DFT results

| Compound | Space group | Case | Method | Remark | Result | observed |
|---|---|---|---|---|---|---|
| CrPd₃ | I4/mmm | -1.6% biaxial strain in the (001) plane | rMS-RPBEl | - | total magnetic moment per atom 0.80 μ_B/atom | - |
| Hf₇AlC₂N₂ | Pmm2 | +3% biaxial strain in the (001) plane, other dimensions held | LDA | - | electronic DOS in a window of about ±0.4 eV centered on the Fermi energy 0.521 states/eV per atom | - |
| PtNi₂CuRu₄ | P4mm | - | HSE06 | - | V/N 12.7 Å³ per atom | - |
| CsTcF6 | R-3m | +3% biaxial strain in the (0001) plane | r2SCAN | doubtful: two programs disagree under PBEsol | lattice parameter a 5.806 Å; length of lattice vector c 15.26 Å; strain along the (0001) plane normal -2.384 % | - |
| Hf5Ga4 | P63/mcm | - | PBEsol | - | electronic DOS in a window of about ±0.4 eV centered on the Fermi energy 0.854 states/eV per atom | - |
| RuCoNiCu₂Al₅ | Amm2 | - | rMS-RPBEl | - | electronic DOS in a window of about ±0.2 eV centered on the Fermi energy 0.268 states/eV per atom; spin polarisation in the vicinity of the Fermi level 8.75 %; maximum spin magnetic moment on a single atom 0.587 Bohr magnetons | - |
| Zr₃AlO | Cmcm | +1% biaxial strain in the (001) plane | HSE06 | - | calculated band gap 0.00 eV | - |
| Al₃AuO₆ | P1̄ | at 2 GPa | HSE06 | - | E_onset (α = 10 μm⁻¹) 3.976 eV; R at 589 nm 11.90 %; refractive index n (λ = 589 nm) 2.053; extinction coefficient k at 589 nm 0.000; refractive index n (λ = 193 nm) 1.929; extinction coefficient k at 193 nm 0.631 | - |
| CaCrRh₂ | P4/mmm | at 6 GPa | OFR2 | - | V/N 15.3 Å³ per atom | - |
| Mg₄ZnSeTe₄ | R3m | - | SevenNet-l3i5 (machine-learned potential) | - | V/N 31.9 Å³ per atom | - |
| CuHf | Pm-3m | - | LDA | - | V/N 15.8 Å³ per atom | - |
| Heusler FeCo₂Ge | - | -1% biaxial strain in the (001) plane | PBEsol | - | total magnetic moment per atom 1.33 μ_B/atom | unstrained FeCo2Ge (full-Heusler, Fm-3m): saturation moment per atom 1.385 μB |
| PuCo2Si2 | Fmmm | +2.25% uniaxial strain along [100] | MS-PBEl | doubtful | total magnetic moment per atom 1.03 μ_B/atom | - |
| Ti₃AuIn₂ | P4/mmm | on the lattice of Sc3AuIn2 | r2SCAN | - | calculated band gap 0.00 eV | - |
| Re₂Se₃Te | P6̄m2 | - | rev-vdW-DF2+SOC | doubtful | total magnetic moment per atom 0.02 μ_B/atom | - |
| CsReCl₆ | R3̄m | - | r2SCAN | - | total magnetic moment per atom 0.25 μ_B/atom | - |